HfZrO4 in Pc, at 4.5 GPa by PBE → CBM effective mass 1.39 m₀
cubic perovskite CaZrO3 by LDA → theoretical minimum direct energy gap 3.519 eV
Sb2Se3, atomically thin sheet by LDA → hole eff. mass (directional harmonic avg.) 0.593 m₀
cubic BaTiO3, +3% biaxial strain in the (001) plane, other dimensions held by MACE-MPA-0 (machine-learned potential) → E_strained − E_unstrained 26.41 meV/atom, ⟨σ_∥⟩ (tension positive) 9.874 GPa
MgZnO2 in Ima2, +0.75% uniaxial strain along [010] by PBEsol → hole eff. mass (directional harmonic avg.) 0.779 m₀, E_strained − E_unstrained 0.212 meV/atom, uniaxial tensile stress (negative in compression) 0.847 GPa
LaSi in Cmcm by r2SCAN → calculated density 5.355 g/cm³, mean nearest-neighbour distance 2.833 Å, lattice parameter a 4.596 Å, cell length b 11.29 Å, unit cell dimension c 3.990 Å, avg. NN distance at the La site (7 neighbors) 3.212 Å [expt.: LaSi (Pnma): density = 5.43 g/cm³ (X-ray)]
WCo3Si8 in Cmmm by PET-OMat-S (machine-learned potential) (remark: without LO-TO splitting) → highest optical phonon frequency at Γ 372 cm-1
MnCoPtNi in Pmmm by PBEsol (remark: doubtful) → density of states within about 0.2 eV of the Fermi energy 1.116 states/eV per atom, mean Fermi velocity ⟨v_F⟩ 2.549 10⁵ m/s, spin polarisation in the vicinity of the Fermi level 32.87 %
CSi2O6 in C222 by AM05 (remark: doubtful) → hole eff. mass (directional harmonic avg.) 2.442 m₀
Zn4Ga2O7 in P63/mmc, +0.75% uniaxial strain along [11-20] by PBEsol → theoretical minimum direct energy gap 0.903 eV
Ta2Zr2CN3 in P4/mmm, at 8 GPa by PET-MAD-S 1.6 (machine-learned potential) → mean atomic volume 11.2 Å^3/atom
rhombohedral Al4C3 in R-3m, +3% uniaxial strain along [0001] by PBEsol → mean transverse strain ε_trans -0.336 %
AlN in P-6m2 by PBE → E_form -0.59 eV per atom [expt.: AlN (wurtzite, P63mc): formation enthalpy = -318.4 kJ/mol (300 K)]
InYAl2N4 in P-42m by rev-vdW-DF2 → E_form -1.05 eV per atom
Ti4Si3Ge in P2/m by PBE (remark: without LO-TO splitting) → highest optical phonon frequency at Γ 379 cm-1
NaLiTaNbO6 in R3, -1% biaxial strain in the (10-10) plane by PET-OMAD-S (machine-learned potential) → E_strained − E_unstrained 1.676 meV/atom, ⟨σ_∥⟩ (tension positive) -2.455 GPa
Sr2CaF6 in Immm, at 5 GPa by PBEsol (remark: without LO-TO splitting) → highest optical phonon frequency at Γ 374 cm-1
LaCeH6 in R-3m, -1.2% biaxial strain in the (11-20) plane by PET-OMat-S (machine-learned potential) → E_strained − E_unstrained 1.355 meV/atom, ⟨σ_∥⟩ (tension positive) -1.839 GPa
Ge4SSe3 in P4/mmm by revTPSS → mean atomic volume 21.4 Å^3/atom
MoReP2 in P-3m1 by SevenNet-l3i5 (machine-learned potential) → elastic modulus C44 153.5 GPa
LiLu2Pt in Fm-3m, +1.6% uniaxial strain along [001], other dimensions held by PBEsol → mean nearest-neighbour distance 2.958 Å, min. Pt–1NN distance 2.958 Å, largest Pt–ligand distance in the first coordination shell 2.958 Å
TiPt2SeTe5 in P3m1 by PBE+D3(BJ) → mean atomic volume 24.3 Å^3/atom
ScGaN2 in P3m1 by PBEsol → mean atomic volume 12.8 Å^3/atom
HgZnSe2 in P3m1 by r2SCAN → E_form -0.51 eV per atom
Cd2Zn2S3Se in P3m1 by Stillinger-Weber (force field) → elastic modulus C44 31.05 GPa
cubic CaVO3 in Pm-3m by r2SCAN → density of states within about 0.2 eV of the Fermi energy 0.290 states/eV per atom, spin polarisation in the vicinity of the Fermi level 75.30 %, maximum local spin moment 0.954 μ_B
In2GaNAs2 in P3m1 by PBE → calculated density 5.560 g/cm³, mean nearest-neighbour distance 2.374 Å, lattice parameter a 4.004 Å, unit cell dimension c 19.93 Å, avg. NN distance at the N site (4 neighbors) 2.294 Å
Ba2SrTi3O9 in Pmm2, +1% uniaxial strain along [100] by PBE → E_strained − E_unstrained 0.754 meV/atom, uniaxial tensile stress (negative in compression) 1.875 GPa
CoFe in Imma by r2SCAN+rVV10 → density of states within about 0.4 eV of the Fermi energy 0.795 states/eV per atom, spin polarisation in the vicinity of the Fermi level -67.95 %, maximum local spin moment 2.927 μ_B [expt.: CoFe (CuZn type, Pm-3m): ordered moment = 3 μB (for Fe, ordered state)]
TaGe2 in I4/mmm, +3% uniaxial strain along [100] by r2SCAN → lowest Γ-point phonon frequency excluding acoustic modes (imaginary reported as negative) 156.0 cm-1
In3GaN4 in Pm, +1.2% shear strain between [010] and [100] by PBEsol (remark: without LO-TO splitting) → highest optical phonon frequency at Γ 610 cm-1
α-MnTe, +1.6% biaxial strain in the (0001) plane by SevenNet-0 (machine-learned potential) (remark: doubtful: it relaxed to a cell whose proportions differ from the given one's by over 8%) → mean atomic volume 23.4 Å^3/atom [expt.: unstrained MnTe (P63/mmc): volume = 26.62 Å³/atom (diffraction)]